Calculations on In3Ga3S3TeSe2 (P31m, no. 157) with r2SCAN+D3(BJ) yield a V/N of 26.5 Å³ per atom.
Calculations on LN-type zinc metatitanate (-4.5% uniaxial strain along [0001]) with GGA-PBEsol yield a V/N of 10.0 Å³ per atom.
Calculations on Ti6GaSn2 (P-62m, no. 189) with OFR2 yield a V/N of 17.8 Å³ per atom.
With GGA-PBEsol, we obtain for Ge2Si (P3m1, no. 156) a V/N of 21.7 Å³ per atom.
With GGA-PBEsol, we obtain for Na2AgI3 (Immm, no. 71) a V/N of 30.5 Å³ per atom.
Calculations on Ta2GaSi (R3m, no. 160) with r²SCAN yield a V/N of 17.4 Å³ per atom.
With DFT-LDA, we obtain for BiMoN3 (Cmcm, no. 63) a V/N of 13.8 Å³ per atom.
Calculations on Pt2AlGaGe2 (P-4m2, no. 115) with PET-MAD-S 1.6 (machine-learned potential) yield a V/N of 17.4 Å³ per atom.
Calculations on Ir5Co (P4/mmm, no. 123) with r²SCAN yield a V/N of 13.7 Å³ per atom.
With DFT-LDA, we obtain for YSH (P63/mmc, no. 194) a V/N of 14.1 Å³ per atom.
Calculations on LuGaO3 (R-3c, no. 167) with HSE yield a V/N of 10.8 Å³ per atom.
With HSE12+SOC, we obtain for NbAu (P21/m, no. 11) a V/N of 17.4 Å³ per atom.
With PET-OMAD-S (machine-learned potential), we obtain for Ag2GaBSe4 (I-4, no. 82) a V/N of 21.4 Å³ per atom.
Calculations on ZrPdGeSi (Pmn21, no. 31) with GGA-PBEsol yield a V/N of 16.2 Å³ per atom.
With optB88-vdW, we obtain for In2GaAlP4 (P3m1, no. 156) a V/N of 23.8 Å³ per atom.
With PET-OMat-S (machine-learned potential), we obtain for Rb2CaThO4 (P2/m) (+2.4% biaxial strain in the (010) plane) a V/N of 19.6 Å³ per atom.
With HSE, we obtain for Rh2In3 (P-3m1, no. 164) (at 16 GPa) a V/N of 17.3 Å³ per atom.
Calculations on BaAuSn (P63/mmc) (+0.75% biaxial strain in the (11-20) plane) with PET-MAD-S 1.6 (machine-learned potential) yield a V/N of 32.0 Å³ per atom.
Calculations on cinnabar (HgS) (P3221) with PET-MAD-S 1.6+D3(BJ) (machine-learned potential) yield a V/N of 23.9 Å³ per atom. In experiments on HgS (P3221), the volume is 23.55 Å³/atom (diffraction).
With bond-order (force field), we obtain for sphalerite-type cadmium(II) selenide a V/N of 27.6 Å³ per atom. As measured, CdSe (P63mc) has a volume of 28.05 Å³/atom (diffraction).
Calculations on InGaSSe (Cm) (-2.25% biaxial strain in the (001) plane) with MACE-MPA-0+D3(BJ) (machine-learned potential) yield a V/N of 24.1 Å³ per atom.
With OFR2, we obtain for MgAu4Sn (F-43m, no. 216) a V/N of 19.5 Å³ per atom.
Calculations on Ba2LaBiO6 (C2/m, no. 12) (-4.5% uniaxial strain along [010]) with PET-OMAD-S+D3(BJ) (machine-learned potential) yield a V/N of 16.3 Å³ per atom.
Calculations on Al3VO4Cl4 (Fmm2, no. 42) with r2SCAN+D3(BJ)-ATM yield a V/N of 15.3 Å³ per atom.